Simulation summary

Task: estimate the PBEsol result for cubic antiperovskite La₃AlN (in the La₃InN lattice).
Answer: bulk resistivity at room temperature 35.2 micro-ohm cm

Q: What does PBEsol give for NbTaMo (space group I4mm, #107)?
A: The bulk resistivity at room temperature is 9.3 micro-ohm cm.

Task: estimate the r2SCAN result for β-brass (CuZn) (space group Pm-3m) (-1% biaxial strain in the (111) plane).
Answer: bulk resistivity at room temperature 3.8 micro-ohm cm
Measurements on unstrained CuZn (Pm-3m) find a resistivity of 5 μΩ cm.

Q: What does PBEsol give for TiZr2N3 (space group I4/mmm)?
A: The bulk resistivity at room temperature is 25.5 micro-ohm cm.

Task: estimate the r2SCAN result for delta-AuSn (space group P63/mmc) (at 6 GPa).
Answer: bulk resistivity at room temperature 10.8 micro-ohm cm
In experiments on AuSn (nickel arsenide structure, P63/mmc) at ambient pressure, the resistivity is 10 μΩ cm (298 K, approximate).

Q: What does PBEsol give for B2 cobalt aluminide (space group Pm3̄m, #221)?
A: The bulk resistivity at room temperature is 3.8 micro-ohm cm.
Experiment gives it a resistivity of 14 μΩ cm (295 K).

Task: estimate the PBEsol result for face-centered cubic rubidium.
Answer: bulk resistivity at room temperature 11.4 micro-ohm cm
Experimentally, Rb (bcc, Im-3m) has a resistivity of 13.1 μΩ cm (298 K).

Q: What does PBEsol give for ZrTi₂C₃ (space group P3̄m1, #164)?
A: The bulk resistivity at room temperature is 14.9 micro-ohm cm.

Q: What does r2SCAN give for cubic lanthanum dihydride (+3% (001) biaxial strain)?
A: The bulk resistivity at room temperature is 23.9 micro-ohm cm.
Experimentally, unstrained LaH2 (Fm-3m) has a resistivity of 30 μΩ cm (295 K).

Task: estimate the r2SCAN result for BaCd (space group Pm3̄m, #221).
Answer: bulk resistivity at room temperature 26.1 micro-ohm cm

Q: What does PBEsol give for C15 ZrMo₂ (at 10 GPa)?
A: The bulk resistivity at room temperature is 11.6 micro-ohm cm.

Task: estimate the PBEsol result for TiAgAl₂ (space group P4/mmm, #123).
Answer: bulk resistivity at room temperature 30.0 micro-ohm cm

Q: What does r2SCAN give for Ti₂Ga (space group P6₃/mmc, #194) (-4.5% (0001) biaxial strain)?
A: The bulk resistivity at room temperature is 51.8 micro-ohm cm.

Task: estimate the PBEsol result for fluorite-type cobalt disilicide (space group Fm3̄m, #225) (at 4 GPa).
Answer: bulk resistivity at room temperature 8.5 micro-ohm cm
Experimentally, CoSi2 (fluorite, Fm-3m) at ambient pressure has a resistivity of 15 μΩ cm (298 K, approximate).

Task: estimate the PBEsol result for B2 MgAu (space group Pm3̄m, #221) (-0.8% [001] uniaxial strain).
Answer: bulk resistivity at room temperature 5.7 micro-ohm cm

Task: estimate the r2SCAN result for NbVN₂ (space group P6̄m2, #187).
Answer: bulk resistivity at room temperature 22.1 micro-ohm cm